Calculated properties

Formula; Symmetry; Theory; K_0 [GPa]; expt.
yttrium barium copper oxide; Pmmm, No. 47; PBE+D3, Reuss's bound, as under hydrostatic pressure; 117; bulk modulus 114.8 GPa (single crystal, high-pressure X-ray diffraction)